Within PET-OMat-S (machine-learned potential), L12 FePd3 is found to have a cell volume per atom of 14.7 Å³/atom.

La2PdCoSi4 [Amm2, no. 38] was studied in PET-OMat-S (machine-learned potential), where its cell volume per atom equals 19.0 Å³/atom.

ordered Sc0.5Al0.5BN2 [P-6m2, no. 187] was studied in rev-vdW-DF2, where its cell volume per atom equals 11.0 Å³/atom.

ordered Ta0.5Nb0.5N [Imm2, no. 44] was studied in PBEsol, where its cell volume per atom equals 10.7 Å³/atom.

ordered ZrSi0.5Ge1.5N4 [Cm, no. 8] was studied in AM05, where its cell volume per atom equals 11.2 Å³/atom.

HgPbSTe [P4/mmm] (at 1.5 GPa) was studied in PBE, where its cell volume per atom equals 27.8 Å³/atom.

ordered BiScSe1.5Te1.5 [Cm, no. 8] was studied in PBE+D3(BJ), where its cell volume per atom equals 28.5 Å³/atom.

Zn2HfSiO6 [R3] was studied in MACE-MPA-0 (machine-learned potential), where its cell volume per atom equals 10.6 Å³/atom.

When Mo2S3 (P21/m) is measured, the volume is 16.48 Å³/atom (diffraction). Mo2S3 [P2_1/m, no. 11] was studied in PET-OMat-S (machine-learned potential), where its cell volume per atom equals 16.7 Å³/atom.

Ag7AuIn4 [P-6m2, no. 187] (pressure: 8 GPa) was studied in PBEsol, where its cell volume per atom equals 17.3 Å³/atom.

HfZr2GeO8 [Amm2] (at 6 GPa) was studied in r2SCAN, where its cell volume per atom equals 10.6 Å³/atom.

ordered Cd0.5Hg0.5Se0.25Te0.75 [Pmm2, no. 25] was studied in Stillinger-Weber (force field), where its cell volume per atom equals 32.3 Å³/atom.

Within PET-OMat-S (machine-learned potential), GaAl5P3As3 [Cm, no. 8] is found to have a cell volume per atom of 22.2 Å³/atom.

Within PET-MAD-S 1.6 (machine-learned potential), zinc-blende Si0.5Ge0.5 is found to have a cell volume per atom of 21.4 Å³/atom.

Experiment gives ScSb (Fm-3m) a volume of 25.14 Å³/atom (diffraction). Within PBEsol, NaCl-type ScSb is found to have a cell volume per atom of 24.4 Å³/atom.

Within PET-OMat-S (machine-learned potential), Ga2AlInO6 [R3] (-3% biaxial strain in the (0001) plane) is found to have a cell volume per atom of 10.0 Å³/atom.

Experimentally, unstrained InP (F-43m) has a volume of 25.03 Å³/atom (diffraction). wurtzite InP (+2% (0001) biaxial strain) was studied in Vashishta (force field), where its cell volume per atom equals 26.5 Å³/atom.

SrSnBr4 [P4/nmm, no. 129] was studied in rev-vdW-DF2, where its cell volume per atom equals 31.3 Å³/atom.

In the lab, TlBr (Pm-3m) shows a volume of 31.52 Å³/atom (diffraction). Within PBE, NaCl-type TlBr is found to have a cell volume per atom of 39.6 Å³/atom.

Experiment gives Cs2WCl6 (Fm-3m) a volume of 29.87 Å³/atom (293 K, diffraction). vacancy-ordered double perovskite Cs2WCl6 was studied in revPBE, where its cell volume per atom equals 37.5 Å³/atom.

Within SCAN, TiTaRu2 [P4/mmm, no. 123] is found to have a cell volume per atom of 14.8 Å³/atom.

Within PBEsol, LaBi [Fm-3m] is found to have a cell volume per atom of 35.2 Å³/atom.

Fe6TeSe5 [R3, no. 146] (pressure: 2 GPa) was studied in r2SCAN, where its cell volume per atom equals 17.8 Å³/atom.

Mo3ReS4Te4 [Pm, no. 6] (+2.4% (001) biaxial strain) was studied in rev-vdW-DF2, where its cell volume per atom equals 21.8 Å³/atom.

ordered Ge0.25Si0.75O2 [Immm, no. 71] ([010] axis strained uniaxially by -3%) was studied in rigid-ion Morse (force field), where its cell volume per atom equals 8.5 Å³/atom.

ordered Cs0.5K0.5F [R-3m, no. 166] (pressure: 2 GPa) was studied in PET-OMAD-S (machine-learned potential), where its cell volume per atom equals 20.9 Å³/atom.

Ga6PN5 [P31m, no. 157] was studied in GFN1-xTB (tight binding), where its cell volume per atom equals 14.4 Å³/atom.

Within AM05, PbMgS2 [R-3m, no. 166] is found to have a cell volume per atom of 21.6 Å³/atom.

Within LDA, PbSrTi2O6 [Fm-3m, no. 225] is found to have a cell volume per atom of 11.6 Å³/atom.

Pb2SSe [R-3m] (at 1.5 GPa) was studied in PBEsol, where its cell volume per atom equals 26.4 Å³/atom.

Experimentally, TiO2 (P42/mnm) at ambient pressure has a volume of 10.39 Å³/atom (diffraction). TiO2 [P42/nmc] (at 8 GPa) was studied in PET-MAD-S 1.6 (machine-learned potential), where its cell volume per atom equals 9.4 Å³/atom.

ScAlNb2O8 [C222] was studied in PBEsol, where its cell volume per atom equals 12.2 Å³/atom.